DFT results

molybdenum silicide (Mo2Si) (P-31m) by r2SCAN meta-GGA → unit cell dimension a 5.864 Å, cell parameter along the c axis 5.325 Å, mass density 6.912 g/cm^3, mean distance to the closest neighbouring atom 2.409 Å, shortest bond length from Si to its first coordination sphere 2.468 Å, longest Si–X distance (X = first-shell neighbor) 2.481 Å
Ti2FeCo2 intermetallic (Immm) by DFT (PBEsol) → unit cell dimension a 3.874 Å, lattice parameter b 4.683 Å, cell parameter along the c axis 7.023 Å, mass density 7.025 g/cm^3, mean distance to the closest neighbouring atom 2.316 Å, shortest bond length from Fe to its first coordination sphere 2.296 Å
LaCoSn6 intermetallic (P4/mmm) by r2SCAN meta-GGA → unit cell dimension a 4.461 Å, cell parameter along the c axis 10.57 Å, mass density 7.183 g/cm^3, mean distance to the closest neighbouring atom 2.877 Å, shortest bond length from Sn to its first coordination sphere 2.707 Å, longest Sn–X distance (X = first-shell neighbor) 3.491 Å
C18H12N2Se2 (P-1), at p = 4 GPa by rVV10 → unit cell dimension a 3.294 Å, lattice parameter b 7.745 Å, cell parameter along the c axis 12.48 Å, mass density 2.229 g/cm^3, mean distance to the closest neighbouring atom 1.197 Å, shortest bond length from C to its first coordination sphere 1.084 Å
Hf5TaAg2 intermetallic (P-4m2), ε_[001] = +1.2%, uniaxial by r2SCAN meta-GGA → unit cell dimension a 5.419 Å, cell parameter along the c axis 5.466 Å, mass density 13.34 g/cm^3, mean distance to the closest neighbouring atom 2.781 Å, shortest bond length from Ta to its first coordination sphere 2.733 Å, longest Ta–X distance (X = first-shell neighbor) 3.302 Å
sellaite (magnesium difluoride), biaxially strained by -3% in the (001) plane by r2SCAN meta-GGA → unit cell dimension a 4.467 Å, cell parameter along the c axis 3.099 Å, mass density 3.346 g/cm^3, mean distance to the closest neighbouring atom 1.920 Å, shortest bond length from Mg to its first coordination sphere 1.920 Å, longest Mg–X distance (X = first-shell neighbor) 1.984 Å; vs experiment: unstrained MgF2 (sellaite, P42/mnm): density 3.18 g/cm³; unstrained MgF2 (tetragonal, P42/mnm): a = 4.621 Å
monoclinic zinc tungsten oxide by HSE06 hybrid DFT → unit cell dimension a 4.704 Å, lattice parameter b 5.747 Å, cell parameter along the c axis 4.928 Å, mass density 7.809 g/cm^3, mean distance to the closest neighbouring atom 1.870 Å; vs experiment: a = 4.684, b = 5.71, c = 4.922 Å (monoclinic wolframite, powder, diffraction, on the paper's own axes), density 7.87 g/cm³
lead ruthenium oxide (PbRuO3) (P21/m), at p = 6 GPa by HSE06+D3 → unit cell dimension a 6.351 Å, lattice parameter b 3.126 Å, cell parameter along the c axis 6.459 Å, mass density 9.574 g/cm^3, mean distance to the closest neighbouring atom 2.018 Å, shortest bond length from Pb to its first coordination sphere 2.307 Å
Ba2HfSTe2Se (Immm), -0.8% biaxial strain in the (010) plane by HSE06 hybrid DFT → unit cell dimension a 4.926 Å, lattice parameter b 5.219 Å, cell parameter along the c axis 17.39 Å, mass density 6.087 g/cm^3, mean distance to the closest neighbouring atom 2.873 Å, shortest bond length from S to its first coordination sphere 2.463 Å
yttrium copper oxide (YCuO3) (Pbcm) by r2SCAN meta-GGA → unit cell dimension a 3.749 Å, lattice parameter b 12.22 Å, cell parameter along the c axis 5.284 Å, mass density 5.501 g/cm^3, mean distance to the closest neighbouring atom 1.917 Å
barium gold oxide (BaAuO2) (Cmmm) by r2SCAN meta-GGA → unit cell dimension a 8.054 Å, lattice parameter b 10.31 Å, avg. NN distance at the Ba site (6 neighbors) 2.698 Å
niobium palladium silicide (NbPdSi) (Pnma), biaxially strained by +2% in the (001) plane by r2SCAN meta-GGA → unit cell dimension a 6.594 Å, lattice parameter b 3.826 Å, cell parameter along the c axis 7.328 Å, mass density 8.170 g/cm^3, mean distance to the closest neighbouring atom 2.501 Å, shortest bond length from Pd to its first coordination sphere 2.412 Å; vs experiment: NbPdSi (Pnma): a = 6.43, b = 3.767, c = 7.444 Å (Guinier powder X-ray diffraction, on the paper's own axes)